DFT results

Ba4Cu2Hg2O9 (space group Pmmm) by DFT-r2SCAN => max. atomic moment 0.76 μB, volume magnetization μ_0M 0.00 T, absolute value of the spin polarization at E_F 0.0 %, energy gain of the FM state over the most stable alternative spin configuration -12 meV per magnetic atom
TiFe2Ni (space group F-43m) by DFT-r2SCAN => max. atomic moment 3.08 μB, volume magnetization μ_0M 1.25 T, absolute value of the spin polarization at E_F 22 %, energy gain of the FM state over the most stable alternative spin configuration 69 meV per magnetic atom
1T-VCl2 by DFT-PBE => max. atomic moment 2.32 μB, volume magnetization μ_0M 0.00 T, energy gain of the FM state over the most stable alternative spin configuration -90 meV per magnetic atom
Ba8Mn2O9 (space group P-4m2) by DFT-r2SCAN => max. atomic moment 3.70 μB, volume magnetization μ_0M 0.00 T, absolute value of the spin polarization at E_F 0.0 %, energy gain of the FM state over the most stable alternative spin configuration -151 meV per magnetic atom
Gd2Tl (space group P63/mmc) by DFT-r2SCAN => max. atomic moment 7.66 μB, volume magnetization μ_0M 0.00 T, absolute value of the spin polarization at E_F 0.0 %, energy gain of the FM state over the most stable alternative spin configuration -5 meV per magnetic atom
VTcI6 (space group Cc) by r2SCAN+rVV10 => max. atomic moment 2.29 μB, volume magnetization μ_0M 0.00 T, energy gain of the FM state over the most stable alternative spin configuration -125 meV per magnetic atom
Li3Ni2CoO6 (space group C2/m) by r2SCAN+U => max. atomic moment 0.97 μB, volume magnetization μ_0M 0.23 T, energy gain of the FM state over the most stable alternative spin configuration 1 meV per magnetic atom
ScVF6 (space group Imma) by r2SCAN+U (remark: the magnetic order is undecided) => max. atomic moment 1.55 μB, volume magnetization μ_0M 0.16 T, energy gain of the FM state over the most stable alternative spin configuration 0.0 meV per magnetic atom
PaPd2In (space group P63/mmc) by DFT-r2SCAN (remark: the magnetic order is undecided) => max. atomic moment 0.38 μB, volume magnetization μ_0M 0.07 T, absolute value of the spin polarization at E_F 45 %, energy gain of the FM state over the most stable alternative spin configuration 3 meV per magnetic atom
FeO(OH) (space group Fdd2) by DFT-r2SCAN => max. atomic moment 3.81 μB, volume magnetization μ_0M 0.00 T, energy gain of the FM state over the most stable alternative spin configuration -264 meV per magnetic atom [measured: FeO(OH) (Pnma): ordered moment = 4.45 μB (powder, for Fe, neutron diffraction); FeO(OH) (α, goethite, Pnma): saturation magnetisation = 0.0025 T (298 K, approximate, weak ferromagnetism of antiferromagnet)]
Mn5Co3As2 (space group P42/mmc) by DFT-r2SCAN => max. atomic moment 3.72 μB, volume magnetization μ_0M 1.22 T, absolute value of the spin polarization at E_F 38 %
LiFeSe2 (space group I-42d) by DFT-r2SCAN => max. atomic moment 3.50 μB, volume magnetization μ_0M 0.00 T, energy gain of the FM state over the most stable alternative spin configuration -443 meV per magnetic atom